Computed values

Calculations on Al substituting for Hg in Ag2HgI4 (P-42m) (1 in 4) with vdW-DF2 yield a calculated largest energy gap near the Fermi level of 0.921 eV and a calculated E_LUMO − E_HOMO of 0.000 eV. In experiments on Ag2HgI4 (I-4), the band gap is 2.45 eV (nanostructure, diffuse reflectance). Calculations on neutral antisite francium on the rubidium sublattice (Fr_Rb) in RbFrSb3 (Fmmm) (30-atom cell) with DFT-r2SCAN yield a calculated largest energy gap near the Fermi level of 0.390 eV and a calculated E_LUMO − E_HOMO of 0.390 eV.